Simulation summary

CO2 in Pnma (at 4 GPa) was studied in HSE06+D3 (remark: doubtful: two programs disagree under rVV10), where its lattice constant a equals 8.537 Å.
Cu4Ni2SiGeO10 in Cm (+0.75% uniaxial strain along [001]) was studied in DFT-r2SCAN, where its lattice constant a equals 9.425 Å, its unit-cell edge length b equals 6.245 Å, its lattice constant c equals 8.021 Å, its D_calc equals 5.081 g/cc, its mean NN distance equals 1.796 Å and its minimum first-shell coordination distance d_min of Ni equals 2.017 Å.
trigonal titanium tin sulfide (TiSn3S8) in #156 was studied in r2SCAN+D3(BJ), where its lattice constant a equals 3.603 Å, its lattice constant c equals 23.64 Å, its D_calc equals 4.127 g/cc and its mean NN distance equals 2.531 Å.
orthorhombic Nb3Zr2W3 intermetallic in #71 was studied in DFT-r2SCAN, where its lattice constant a equals 3.284 Å, its unit-cell edge length b equals 4.754 Å, its lattice constant c equals 18.57 Å, its D_calc equals 11.60 g/cc, its mean NN distance equals 2.754 Å and its minimum first-shell coordination distance d_min of W equals 2.727 Å.
Within DFT-PBEsol, orthorhombic strontium ruthenium oxide (SrRuO3) in #62 is found to have a lattice constant a of 5.499 Å, a unit-cell edge length b of 7.797 Å, a lattice constant c of 5.533 Å, a D_calc of 6.627 g/cc, a mean NN distance of 2.074 Å and a minimum first-shell coordination distance d_min of Ru of 1.980 Å. When it is measured, a = 5.532, b = 7.849, c = 5.572 Å (synchrotron powder X-ray diffraction, on the paper's own axes) and the density is 6.484 g/cm³ (orthorhombic).
orthorhombic strontium cobalt tungsten oxide (Sr4Co6WO16) in #42 was studied in PBE+U, where its lattice constant a equals 13.83 Å, its unit-cell edge length b equals 13.84 Å and its lattice constant c equals 9.804 Å.
Within DFT-r2SCAN, monoclinic Cu2SiSe3 in #9 (biaxially strained by +0.75% in the (010) plane) is found to have a lattice constant a of 6.727 Å, a unit-cell edge length b of 11.67 Å, a lattice constant c of 6.728 Å, a D_calc of 5.198 g/cc, a mean NN distance of 2.326 Å and a minimum first-shell coordination distance d_min of Si of 2.263 Å. Measurements on Cu2SiSe3 (Cc) find a = 6.669, b = 11.797, c = 6.633 Å (single crystal, single-crystal X-ray diffraction, on the paper's own axes). Measurements on unstrained Cu2SiSe3 (β, monoclinic, Cc) find a density of 5.237 g/cm³ (X-ray density).
rhombohedral nickel indium selenide (Ni3In2Se2) in #166 (uniaxially strained by -1% along [1-100]) was studied in DFT-PBEsol, where its lattice constant a equals 5.315 Å, its lattice constant c equals 14.11 Å, its D_calc equals 8.073 g/cc, its mean NN distance equals 2.402 Å, its minimum first-shell coordination distance d_min of Ni equals 2.271 Å and its distance from nickel to the furthest atom in its first coordination sphere equals 2.271 Å. Measurements on unstrained Ni3In2Se2 (R-3m) find a = 5.43, c = 14.24 Å (295 K, powder XRD).
Within DFT-PBEsol, Hf3TiFe8 in R3m (+0.75% biaxial strain in the (10-10) plane) (remark: doubtful) is found to have a lattice constant a of 4.815 Å, a lattice constant c of 23.83 Å, a D_calc of 10.65 g/cc, a mean NN distance of 2.541 Å, a minimum first-shell coordination distance d_min of Hf of 2.790 Å and a distance from hafnium to the furthest atom in its first coordination sphere of 3.008 Å.
Within DFT-r2SCAN, rhombohedral lanthanum yttrium boride (LaY2B6) in #166 (biaxially strained by +1% in the (0001) plane) is found to have a lattice constant a of 5.852 Å, a lattice constant c of 11.92 Å, a D_calc of 5.379 g/cc, a mean NN distance of 2.132 Å, a minimum first-shell coordination distance d_min of Y of 2.758 Å and a distance from yttrium to the furthest atom in its first coordination sphere of 2.771 Å.
tetragonal Ni5Co2Sn intermetallic in #139 (at 2.5 GPa) was studied in DFT-PBEsol, where its lattice constant a equals 3.565 Å, its lattice constant c equals 14.23 Å, its D_calc equals 9.731 g/cc, its mean NN distance equals 2.442 Å, its minimum first-shell coordination distance d_min of Sn equals 2.521 Å and its distance from tin to the furthest atom in its first coordination sphere equals 2.615 Å.
Within DFT-PBEsol, tetragonal VSn4 intermetallic in #121 is found to have a lattice constant a of 6.036 Å, a lattice constant c of 6.471 Å, a D_calc of 7.405 g/cc and a mean NN distance of 2.718 Å.
Ge10Sn3SiC2 in Cm (+2.4% uniaxial strain along [010]) was studied in DFT-r2SCAN, where its lattice constant a equals 13.52 Å, its unit-cell edge length b equals 8.022 Å, its lattice constant c equals 7.872 Å, its D_calc equals 5.402 g/cc, its mean NN distance equals 2.269 Å and its minimum first-shell coordination distance d_min of Si equals 2.022 Å.
trigonal Y2CN2O2 in #164 was studied in DFT-PBEsol, where its lattice constant a equals 3.686 Å, its lattice constant c equals 8.128 Å, its D_calc equals 4.339 g/cc and its mean NN distance equals 1.793 Å.
Within r2SCAN+rVV10, CrTe5 in Cmcm is found to have a lattice constant a of 3.861 Å, a unit-cell edge length b of 14.13 Å, a lattice constant c of 13.93 Å, a D_calc of 6.031 g/cc and a mean NN distance of 2.807 Å.
ZrSiC2 in P3m1 (-1.5% biaxial strain in the (0001) plane) was studied in DFT-r2SCAN, where its lattice constant a equals 3.305 Å, its lattice constant c equals 27.74 Å, its D_calc equals 4.535 g/cc, its mean NN distance equals 1.960 Å, its minimum first-shell coordination distance d_min of Si equals 1.850 Å and its distance from silicon to the furthest atom in its first coordination sphere equals 1.991 Å.